Calculated properties

* VCoRhSi [F-43m]: r²SCAN magnetic moment 0.8 μB/atom
* SrCoH3 [Pm-3m]: r²SCAN formation energy -0.5 eV/atom
* CsNaCoI4 [I-4]: r2SCAN+rVV10 calculated band gap 1.9 eV
* EuAlO(BO3) [P-6]: r²SCAN magnetic moment 1.0 μB/atom
* Na2FeN2 [Ibam]: r²SCAN bulk modulus 66 GPa
* PbMn19O20 [P1]: r2SCAN+U volume 14 Å³/atom
* AgHgSI [Pmma]: HSE06+D3 volume 28 Å³/atom [observed: volume = 29.06 Å³/atom (diffraction)]
* Na4WFe2As4 [I-42m]: r2SCAN+rVV10 formation energy -0.4 eV/atom